DFT results

Crystal, Space group, Case, Theory, Remark, Result, observed
Cs3RbAg2P2, Pm, -, DFT (r2SCAN), -, density 4.627 g/cm³; mean distance to the nearest neighbour 3.046 Å; lattice constant a 6.648 Å; lattice constant b 6.295 Å; lattice constant c 6.844 Å; β of the conventional cell 107.3 °, -
TiPt2Ni, P4/mmm, -, DFT-LDA, -, energy of formation -0.82 eV per atom, -
BaMgAsCl, P4/nmm, -, hybrid DFT (HSE06), -, energy of formation -1.66 eV per atom, -
L21 NbRu2Al, -, -, rev-vdW-DF2, -, lowest optical phonon at the zone centre (negative if imaginary) 201.5 cm⁻¹, -
SnSiP2, I-42d, -, DFT (PBEsol), without LO-TO splitting, top optical phonon 483 cm⁻¹, -
BeCd2STe2, I-4m2, -, PET-OMAD-S (machine-learned potential), -, bulk modulus 51 GPa, -
SnC5Si2, I-4, -, PET-OMAD-S (machine-learned potential), -, lowest optical phonon at the zone centre (negative if imaginary) 255.7 cm⁻¹, -
ScAlIn, F-43m, -, SevenNet-l3i5 (machine-learned potential), -, lowest optical phonon at the zone centre (negative if imaginary) 157.5 cm⁻¹, -
tau-MnAl, P4/mmm, -, SevenNet-l3i5 (machine-learned potential), -, lowest optical phonon at the zone centre (negative if imaginary) 269.9 cm⁻¹, -
Ga4NP2Sb, P3m1, +1% uniaxial strain along [1-100], DFT (r2SCAN), without LO-TO splitting, top optical phonon 601 cm⁻¹, -
AlAsSe3, C2/m, -, N12, -, theoretical band gap 0.62 eV, -
Ca2Co4B4ON, Cmmm, "uniaxially strained by +2.4% along [100], zero transverse strain", DFT (PBEsol), -, "density of states within about 0.4 eV of the Fermi level 0.548 states/eV per atom; energy relative to the unstrained cell 6.350 meV/atom; uniaxial stress, positive in tension 8.013 GPa", -
silver aluminium diselenide (AgAlSe2), P3m1, -1% (0001) biaxial strain, PBEsol on HSE06 bands + spin-orbit coupling, -, "electron mobility at 300 K (mean over directions) 328.8 cm²/(V s); electron mobility at 300 K (in the strained plane, on average) 281.2 cm²/(V s); electron mobility at 300 K (normal to the strained plane) 424.0 cm²/(V s); hole mobility at 300 K (mean over directions) 15.87 cm²/(V s); hole mobility at 300 K (in the strained plane, on average) 18.98 cm²/(V s); hole mobility at 300 K (normal to the strained plane) 9.666 cm²/(V s)", -
Ni2GeO4, Fd-3m, -, SevenNet-l3i5 (machine-learned potential), -, volume 10.3 Å³ per atom, -
silver aluminium oxide (AgAlO2), P3m1, -, DFT (r2SCAN), -, theoretical band gap 1.71 eV, AgAlO2 (Pna21): band gap = 2.95 eV (powder)
Cd5HgSe6, P3m1, -, DFT (PBEsol), -, energy of formation -0.51 eV per atom, -
HfAgNiCu, Pmmm, -, DFT (PBEsol), -, transverse speed of sound in a polycrystal 1.938 km/s; elastic Debye temperature 265.4 K, -
BaZn3Ga, I4mm, -, DFT (PBEsol), -, energy of formation -0.26 eV per atom, -
Zr3HfCN3, P4mm, -, MS1, -, energy of formation -1.58 eV per atom, -
4H-germanium, -, "ε_[11-20] = -1.6%, uniaxial", r2SCAN+D3(BJ), -, "energy relative to the unstrained cell 2.726 meV/atom; uniaxial stress, positive in tension -2.418 GPa", -
Sc3InO4Cl2Br2, Fmm2, -, HSE06+D3(BJ), -, energy of formation -2.74 eV per atom, -
Sr2Ca2Mg2AsP3, Cm, strained +0.75% in shear between [001] and [010], DFT (r2SCAN), without LO-TO splitting, top optical phonon 344 cm⁻¹, -
NbVAl, Imma, -, DFT (PBEsol), -, density of states within about 0.4 eV of the Fermi level 0.875 states/eV per atom, -
Zn2SnS2Se, P3m1, -, DFT (PBEsol), -, density 4.645 g/cm³; mean distance to the nearest neighbour 2.402 Å; lattice constant a 3.829 Å; lattice constant c 11.05 Å; mean distance from the Zn site to its 6 nearest neighbours 2.906 Å, -
Mg3Rh2CuIn3, P-62m, -, PBEsol+DMFT, -, largest lasting moment of a d shell in the paramagnet 0.079 μB; largest instantaneous moment of a d shell 1.091 μB; mass enhancement of the quasiparticles 1.069, -
Nb2Fe, P-3m1, -, DFT-LDA, -, density of states within about 0.2 eV of the Fermi level 0.812 states/eV per atom, -
Sn5Si2C, P3m1, -, r2SCAN+SOC, -, volume 26.2 Å³ per atom, -
Ru2AuAl3, Cmmm, -, hybrid DFT (HSE06), -, theoretical band gap 0.00 eV, -
MgZnSe2, R3m, -, DFT (r2SCAN), -, volume 24.4 Å³ per atom, -
RuPd2NiGe2, P-4m2, -, PET-OMat-S (machine-learned potential), -, bulk modulus 156 GPa, -
YLuCo2C2, Fmmm, -, DFT (r2SCAN), -, density of states within about 0.4 eV of the Fermi level 0.460 states/eV per atom; spin polarisation near the Fermi level -21.87 %; highest zone-centre vibration of the computed cell 851.4 cm⁻¹; largest spin moment on one atom 1.172 μB; energy of mixing from YCoC and LuCoC in the P42/mmc structure 4.984 meV/atom, -
Rh6GaSn, Cmmm, -, hybrid DFT (HSE06), -, theoretical band gap 0.00 eV, -